Calculated properties

Pd at the In position (Pd<sub>In</sub>) in rock-salt indium(III) nitride [Fm-3m] (site fraction 1/16) was studied in DFT-HSE06, where its theoretical widest gap near the Fermi level equals 0.957 eV and its theoretical gap between filled and empty levels equals 0.000 eV. When undoped InN (wurtzite, P63mc) is measured, the band gap is 0.69 eV (298 K).

Within DD-PBE0, Cu substituting for Ga (site 2 of 2) in CaGa4O7 [C2/c] (1 in 8) is found to have a theoretical widest gap near the Fermi level of 3.674 eV, a theoretical gap between filled and empty levels of 3.674 eV, a net spin moment of the cell of 2 μB and a largest spin moment on one atom of 1.098 μB.

Within vdW-DF, tetragonal Ga<sub>4</sub>Al<sub>3</sub>P<sub>7</sub> [I-4m2] is found to have a theoretical widest gap near the Fermi level of 1.827 eV and a theoretical gap between filled and empty levels of 1.827 eV.

Within r²SCAN+D3(BJ), Sn at the Si position (Sn<sub>Si</sub>) in chalcopyrite zinc silicon phosphide [I-42d] (dopant: Sn, 10%) is found to have a theoretical widest gap near the Fermi level of 1.550 eV and a theoretical gap between filled and empty levels of 1.550 eV. As measured, undoped ZnSiP2 (I-42d) has a band gap of 2.13 eV (77 K, pseudodirect, possibly indirect or defect-related; E perpendicular to c, absorption).

Within DD-PBE0, NaCa2AgBr6 [R3] is found to have a theoretical widest gap near the Fermi level of 5.616 eV and a theoretical gap between filled and empty levels of 5.616 eV.

Within DFT-HSE06, Sn substituting for As in Ga7AlP6As2 [Cmm2] (1 in 4) (remark: doubtful: the run may have ended in a false, metastable or unconverged electronic or spin state) is found to have a theoretical widest gap near the Fermi level of 0.477 eV.

Within evGW@r²SCAN, monoclinic Cd<sub>3</sub>ZnSe<sub>2</sub>Te<sub>2</sub> [Pm] is found to have a theoretical widest gap near the Fermi level of 1.415 eV and a theoretical gap between filled and empty levels of 1.415 eV.

Within DFT-HSE06, ilmenite zinc metastannate is found to have a theoretical widest gap near the Fermi level of 3.423 eV and a theoretical gap between filled and empty levels of 3.423 eV. Experimentally, ZnSnO3 (R-3) has an optical gap of 3.7 eV (at an unstated temperature, by optical absorption).

Within DFT-HSE06, a neutral As monovacancy (V<sub>As</sub>) in monoclinic Ba<sub>2</sub>HgAsBi [Cc] (cell size N<sub>atoms</sub> = 30) is found to have a theoretical widest gap near the Fermi level of 0.273 eV and a theoretical gap between filled and empty levels of 0.000 eV.

Within DFT-PBEsol, a neutral Mg-on-Cr antisite in MgCr2Te4 [Fd-3m] (28-atom cell) (remark: doubtful: the moment doesn't fit the electron count, so bands are partly filled on this k-mesh) is found to have a theoretical widest gap near the Fermi level of 0.213 eV and a theoretical gap between filled and empty levels of 0.000 eV.

A neutral O vacancy (4-fold site) in Ag2In2GeO6 [C2/m] (33-atom cell) was studied in DFT-HSE06, where its theoretical widest gap near the Fermi level equals 2.037 eV and its theoretical gap between filled and empty levels equals 2.037 eV.

F at the O position (F<sub>O</sub>) (site 1 of 2) in monoclinic NaMn<sub>3</sub>O<sub>6</sub> [C2/m] (site fraction 1/18) was studied in DFT-r2SCAN (remark: doubtful: the cells may differ in a second way, such as a distortion that only some of them made, so their differences needn't come from the stated change), where its theoretical widest gap near the Fermi level equals 0.956 eV.